DFT (PBEsol) gives rhombohedral ordered In0.6Ga0.4P0.4Sb0.6 [#160] a V/N of 28.5 Å³/atom.
DFT (r2SCAN) gives rhombohedral Co5Pd3 [#160] a density of states within about 0.2 eV of the Fermi energy of 0.842 states/eV per atom, a degree of spin polarisation around E_F of -66.77 % and a max. atomic spin moment m_s of 2.159 μ_B.
hybrid DFT (HSE06) predicts that orthorhombic La3Ni2Ge2 [#71] has a softest optical mode frequency at q = 0 (negative if unstable) of 47.95 cm^-1.
SevenNet-l3i5 (machine-learned potential) predicts that rhombohedral ordered Cd0.75Zn0.25Te [#160] has a softest optical mode frequency at q = 0 (negative if unstable) of 23.73 cm^-1.
hybrid DFT (HSE06) predicts that cubic Ag4SnBi [#216] (remark: without LO-TO splitting) has a highest phonon wavenumber at q = 0 (without LO–TO splitting) of 204 cm^-1.
DFT (r2SCAN) predicts that tetragonal Zr5Ru4Co [#123] (at 3 gigapascals) has a unit cell dimension a of 3.237 Å, a lattice parameter c of 16.00 Å, a density of 9.105 g cm⁻³, an average nearest-neighbour interatomic distance of 2.786 Å, a shortest Zr–neighbor distance in the first coordination shell of 2.751 Å and a distance from zirconium to the furthest atom in its first coordination sphere of 3.237 Å.
DFT (PBEsol) gives Mg5Pd4Pt [P4/mmm] (+3.38% shear strain between [100] and [001]) a strain energy per atom of 4.273 meV/atom and a shear stress of 2.615 GPa.
WC gives tetragonal Sr2Pd4ZnSi3 [#115] (remark: doubtful: it includes the strain energy of another functional's geometry) a ΔE_f of -0.74 eV per atom.
DFT (PBEsol) gives Ru7Rh2Ni [P3m1] a ΔE_f of 0.02 eV per atom.
hybrid DFT (HSE06) gives hexagonal ScMo2B6 [#191] a c33 of 413.1 GPa, a c44 of 210.6 GPa, a Hill-averaged Poisson ratio of 0.205, a polycrystalline P-wave velocity of 9.490 km/s, a polycrystalline transverse sound velocity of 5.780 km/s and a Θ_D (elastic) of 919.0 K.
rev-vdW-DF2 gives trigonal Hf3TaS5Te3 [#156] a V/N of 24.0 Å³/atom.
DFT (r2SCAN) gives tetragonal Cs2NiF4 [#139] a Hill shear modulus of 18.11 GPa, a Young's modulus E in the Hill approximation of 47.00 GPa, a max. atomic spin moment m_s of 1.727 μ_B, a Hill-averaged Poisson ratio of 0.298, a polycrystalline P-wave velocity of 3.488 km/s and a polycrystalline transverse sound velocity of 1.872 km/s.
r²SCAN+D3(BJ) predicts that monoclinic C5H11NO2 [#14] (at 2 gigapascals) has a softest optical mode frequency at q = 0 (negative if unstable) of 47.13 cm^-1.
DFT (PBEsol) predicts that ilmenite-type MgGeO3 (-1% [1-100] uniaxial strain) has a V/N of 9.7 Å³/atom. In the lab, unstrained MgGeO3 (R-3) shows a volume of 9.67 Å³/atom (diffraction).
DFT (r2SCAN) gives orthorhombic AuZn5 [#38] a density of states within about 0.2 eV of the Fermi energy of 0.167 states/eV per atom and an E − E(Cmmm) of -17.39 meV/atom.
hybrid DFT (HSE06) gives CsRb2MnO4 [I-42m] a V/N of 21.9 Å³/atom.